Simulation summary

formula; symmetry; case; observed; theory; remark; theoretical min. direct gap [eV]
C7Si; P3m1; -; -; r2SCAN; -; 3.713
ordered Cd0.5Zn0.5O; P3m1; (0001)-plane biaxial strain: -1.5%, cell clamped out of plane; -; PBEsol0; -; 2.072
LiNaNb2O6; R3; -; -; WC; -; 3.315
RbMgHBr2; Pmmm; -; -; HSE06@PBE; -; 5.327
GaInO6Y2; P-6m2; sheared by +3.6% between the [11-20] and [0001] axes; -; r2SCAN; -; 2.884
GaLuO3; I4/mcm; -; -; HSE06@PBE; -; 5.378
zinc blende GaN; -; at 1.5 gigapascals; GaN (zincblende, F-43m) at ambient pressure: band gap 3.3 eV (0 K); GW (G₀W₀@LDA); -; 2.820
ordered Cd0.5Zn0.5Se; P3m1; -; Cd0.5Zn0.5Se (alloy, F-43m): band gap 2.1 eV (experimental value quoted from Adachi's 2009 compilation); PBEsol; -; 0.639
TiWO5; Amm2; +4.5% uniaxial strain along [001], other dimensions held; -; r2SCAN; doubtful: the gap is so narrow that the bands may be crossed or inverted; 0.703
BaSrHfTiO6; F-43m; -0.8% biaxial strain in the (001) plane; -; LDA+U; -; 2.712
LaScO3; P3m1; -; LaScO3 (Pnma): band gap 6.0 eV (onset of optical conductivity); PBEsol; -; 3.599
B6P; R-3m; at 1.5 GPa; -; HSE06@PBE; -; 3.486
jadeite (NaAlSi2O6); C2/c; -; -; HSE06@PBE; -; 7.442
LiBiTi2O6; Pmm2; +2.4% uniaxial strain along [100]; -; PBEsol; -; 3.135
fluorite F2Mg; -; -; F2Mg (P42/mnm): band gap 12.4 eV (reflectance); vdW-DF-cx; -; 6.886
Ga4InN6Y; Cm; (010)-plane biaxial strain: +3.6%, cell clamped out of plane; -; PBE; -; 1.039